crystal & symmetry & case & functional & remark & computed lowest direct band-gap energy E_dir [eV] & experiment \\
\hline
Cs₂F₆GaRb & No. 225 & (110) surface, film 6.5 angstroms in thickness & HISS & - & 7.771 & - \\
ordered InTe₀.₅S₀.₅ & No. 31 & (110) surface, film 12.5 angstroms in thickness & HSE06 & - & 1.871 & - \\
AuLaO & No. 129 & (101) surface, film 3.5 angstroms in thickness & HSE06 & - & 2.281 & - \\
Ag₂HgI₂S & No. 36 & (100) surface, film 20.3 angstroms in thickness & PBEsol & - & 1.251 & - \\
Sc2S3 & P-3m1 & - & rMS-RPBEl & - & 2.682 & Sc2S3 (Fddd): band gap 2.78 eV \\
o-hafnium oxide & No. 29 & (110) surface, film 7.2 angstroms in thickness & HLE16 & - & 4.366 & bulk HfO2 (monoclinic, P21/c): smallest direct gap 5.61 eV (powder, 300 K, diffuse reflectance) \\
Hf2Zr3Se10 & C2/m & sheet, 1 layer & r2SCAN+D3(BJ) & - & 0.877 & - \\
PbSe₂Sr & No. 123 & (110) surface, film 12.3 angstroms in thickness & HSE06 & - & 1.826 & - \\
ClCsO₂ & No. 63 & - & HSE06 & - & 4.538 & - \\
ordered In₀.₅Ga₀.₅Sb & No. 26 & (110) surface, film 15.4 angstroms in thickness & HSE06 & - & 1.021 & bulk In0.5Ga0.5Sb (alloy, F-43m): band gap 0.34 eV \\
AsP & No. 156 & freestanding sheet, 4-layer slab & r2SCAN+D3(BJ) & - & 1.128 & bulk P0.5As0.5 (alloy, Cmce): band gap 0.26 eV (absorption edge from polarised infrared reflection) \\
half-Heusler AsIrZr & - & (110) surface, film 4.3 angstroms in thickness & r2SCAN & doubtful: the gap is so narrow that the bands may be crossed or inverted & 0.189 & - \\
Ba₂MgP₂ & No. 36 & (100) surface, film 6.6 angstroms in thickness & HSE06 & - & 0.786 & - \\
As₂K₂PbSn & No. 156 & (112̄0) surface, film 6.3 angstroms in thickness & HISS+SOC & - & 0.930 & - \\
Fr₂Te₃ & No. 36 & (110) surface, film 20.8 angstroms in thickness & r2SCAN+D4 & - & 0.942 & - \\
KLiSbTl & No. 160 & - & HSE12 & - & 1.415 & - \\